hybrid DFT (HSE06) run on Sr6GaN5 in P63/mcm, neutral strontium vacancy, 24 atoms per supercell (remark: doubtful) finished: theoretical largest spacing between adjacent energy levels near the Fermi level = 0.817 eV
WC run on CoNiAl2 in P4/mmm, (110) surface, 8.2 Å film finished: electronic DOS in a window of about ±0.2 eV centered on the Fermi energy = 0.522 states/eV per atom, largest local magnetic moment (spin contribution) = 0.001 μ_B
DFT-PBEsol run on Cu (copper), substitutional lithium, 1 of 27 replaced finished: lattice parameter a = 3.567 Å, mean distance between the dopant and its 12 nearest neighbours = 2.524 Å, ΔV_atom/V_atom = 0.013 %
MACE-MPA-0 (machine-learned potential) run on ScBSO2 in Cc finished: E_form = -2.4 eV/atom
DFT-PBE run on Ge3C in P3m1, (11-20) slab, film 7.1 angstroms in thickness (remark: doubtful: it includes the strain energy of another functional's geometry) finished: γ_surf = 0.3 J m⁻²
DFT-PBEsol run on Ga2AlPAs2 in I-4m2 finished: polycrystalline shear wave velocity = 3.179 km s⁻¹, Debye temperature from elastic constants = 375.9 K
DFT (r2SCAN) run on 2H-tantalum disulfide in P63/mmc, 2D form, 4 ML finished: electronic DOS in a window of about ±0.2 eV centered on the Fermi energy = 0.714 states/eV per atom
HSE06@PBE run on monoclinic GaAlO3 finished: theoretical band gap = 4.8 eV; vs expt.: GaAlO3 (alloy, R-3c): band gap = 6.45 eV (film, XPS energy-loss onset)
DFT (r2SCAN) run on Mo (molybdenum) finished: electronic DOS in a window of about ±0.4 eV centered on the Fermi energy = 0.635 states/eV per atom
r²SCAN+rVV10 run on In2SeS in Cm, 2D form, 2 ML finished: theoretical band gap = 1.7 eV
r²SCAN+rVV10 run on CoMoS2Se2 in Cm, 2D form, 1L finished: vacuum work function = 5.2 eV
hybrid DFT (HSE06) run on MgCdZn2S4 in Amm2 finished: theoretical largest spacing between adjacent energy levels near the Fermi level = 3.112 eV, theoretical E_gap (HOMO-LUMO) = 3.112 eV
DFT (r2SCAN) run on FeCo3B2 in Fmm2, ruthenium-for-iron substitution, 1 of 6 replaced finished: electronic DOS in a window of about ±0.4 eV centered on the Fermi energy = 0.591 states/eV per atom, spin polarization around the Fermi energy = -54.31 %, net spin magnetization integrated over the cell = 37.99 μ_B, largest local magnetic moment (spin contribution) = 2.668 μ_B
DFT-PBEsol run on SnGeSi22 in P1 finished: harmonic average of the effective mass of holes over crystal directions = 0.208 m_0, enthalpy of mixing ΔH_mix from the Cm end members GeSi11 and SnSi11 = 0.490 meV/atom
DFT-PBEsol run on YTlBr4 in Cmmm, (010) slab, film 5.2 angstroms in thickness finished: theoretical lowest direct band-gap energy E_dir = 3.302 eV
DFT-PBEsol run on rocksalt tantalum carbide, (110) slab, film 7.8 angstroms in thickness finished: vacuum work function = 4.1 eV; vs expt.: TaC (Fm-3m): work function = 3.7 eV (vacuum work function)